formula, symmetry, case, functional, remark, result, observed
Rb2OsO2F4, C2/m, under +1.5% shear between [010] and [100], r2SCAN+D3(BJ)-ATM, -, lowest optical phonon at the zone centre (negative if imaginary) 71.88 cm⁻¹; mean electronic relative permittivity 2.574; long-wavelength refractive index (mean over directions) 1.604, -
MnNiIrPt, Pmmm, at the lattice parameters of VNiIrPt, PET-OMat-S (machine-learned potential), without LO-TO splitting, highest zone-center phonon 230 cm⁻¹, -
Sn5HgSe6, C2/m, -, SCAN+rVV10, doubtful: it includes the strain energy of another functional's geometry, formation energy -0.3 eV per atom, -
Si3Se4, Pbam, -0.8% uniaxial strain along [010], DFT (PBEsol), doubtful, energy relative to the unstrained cell 0.517 meV/atom, -
Cd2Ge2AsP3, C2, -, SG4, -, theoretical band gap 0.6 eV, -
NbPd, Pmma, at the lattice parameters of VPd, DFT (PBEsol), -, density of states within about 0.2 eV of the Fermi level 0.765 states/eV per atom; mean Fermi velocity 4.474 10⁵ m/s, -
KTlIn2F4, Pm, -, r2SCAN meta-GGA, doubtful: the cell and its end members may not have kept one structure, energy of mixing from KTl3F4 and KIn3F4 in the Pm structure -14.94 meV/atom, -
NaLiLaScTe4, P2/m, -, r2SCAN+rVV10, doubtful: it includes the strain energy of another functional's geometry, energy of mixing from Li2LaScTe4 and Na2LaScTe4 in the P2/m structure -9.557 meV/atom, -
GdZn2Al2, I4/mmm, -, r2SCAN meta-GGA, -, elastic constant C13 67.46 GPa; elastic constant C33 133.3 GPa; elastic constant C44 68.90 GPa; largest spin moment on one atom 7.184 μB; Poisson's ratio (Hill average) 0.239; longitudinal speed of sound in a polycrystal 5.116 km/s, -
La2YTl3Se6, C2/m, -, r2SCAN meta-GGA, -, density 6.425 g/cm³; mean distance to the nearest neighbour 3.025 Å; lattice constant a 7.512 Å; lattice constant b 13.00 Å; lattice constant c 8.091 Å; β of the conventional cell 108.0 °, -
Ba3NP, P63/mmc, -, DFT (PBEsol), doubtful, mean electronic relative permittivity 10.69; long-wavelength refractive index (mean over directions) 3.270, -
Ta4GaC2P, P-6m2, -, HSE06 hybrid DFT, -, volume 14 Å³ per atom, -
2H-TaS2, P63/mmc, +1.5% biaxial strain in the (0001) plane, rev-vdW-DF2, without LO-TO splitting, highest zone-center phonon 396 cm⁻¹, "unstrained TaS2 (2H, P63/mmc): highest zone-centre phonon = 400 cm⁻¹ (Raman spectroscopy)"
In2Al3PAs4, I-4m2, -, r2SCAN+D3(BJ)-ATM, -, electron effective mass 0.12 electron masses, -
In2Al3As2Sb3, R3m, -3% (0001) biaxial strain, r2SCAN meta-GGA, -, volume 28 Å³ per atom, -
Ni6InSb, P-6m2, -, MS2, doubtful: it includes the strain energy of another functional's geometry, formation energy -0.1 eV per atom, -
ScTa3Zr2, P-62m, -, HSE06 hybrid DFT, -, density of states within about 0.2 eV of the Fermi level 0.901 states/eV per atom, -
RuPdO4, Cmmm, -, r2SCAN meta-GGA, -, theoretical band gap 0.0 eV, -
wurtzite zinc monosulfide, -, pressurized to 6 GPa, r2SCAN meta-GGA, -, mean lattice thermal conductivity at 300 K 44.04 W/(m K); lattice thermal conductivity across the c axis at 300 K 43.98 W/(m K); lattice thermal conductivity along the c axis at 300 K 44.17 W/(m K); mean lattice thermal conductivity at 300 K with a single isotope of each element 51.92 W/(m K), "ZnS (phase not stated) at ambient pressure: thermal conductivity = 27 W/(m K) (grade ZnS(m)), thermal conductivity = 0.26 W/(cm K) (300 K); ZnS (wurtzite, P63mc) at ambient pressure: thermal conductivity = 27 W/(m K) (in the basal plane)"
half-Heusler TiFeTe, -, -, PET-OMAD-S (machine-learned potential), -, volume 17 Å³ per atom, -
Ba3Bi2O5Se, P4/mmm, -, rMGGAC, -, electron effective mass 0.25 electron masses, -
TaCo2Al, Fm-3m, -, r2SCAN meta-GGA, -, volume 13 Å³ per atom, -
Zr3SiO, Cmcm, -, rSCAN, -, density of states within about 0.2 eV of the Fermi level 0.326 states/eV per atom, -
Mg2HgZnS4, P3m1, at 2 GPa, r2SCAN meta-GGA, -, volume 22 Å³ per atom, -
ScMo5, C2/m, -1.5% (001) biaxial strain, r2SCAN meta-GGA, -, longest distance from Mo to its first shell of neighbours 3.303 Å; strain normal to the (001) plane 1.196 %, -
TaNb2Sb3, Imm2, -, HSE06 hybrid DFT, -, volume 21 Å³ per atom, -
V3Ru, Immm, -, r2SCAN meta-GGA, -, formation energy -0.3 eV per atom, -
Mn2Ga2S5, P-3m1, -, r2SCAN+SOC, not the ground state, theoretical band gap 0.3 eV, "band gap = 1.58 eV (powder, diffuse reflectance)"
Ca2MgTe2S, Immm, -, r2SCAN meta-GGA, -, lattice constant a 4.176 Å; lattice constant b 6.229 Å; lattice constant c 12.76 Å; density 3.918 g/cm³; mean distance to the nearest neighbour 2.864 Å, -
NaAlS2, R-3m, -, vdW-DF2, -, lowest optical phonon at the zone centre (negative if imaginary) -94.55 cm⁻¹, -
Zn4SSe2Te, I-42m, uniaxial strain ε = -3% along [001], BEEF-vdW, -, volume 24 Å³ per atom, -
Ti2TaVC2, Cm, -, HSE06 hybrid DFT, -, theoretical band gap 0.0 eV, -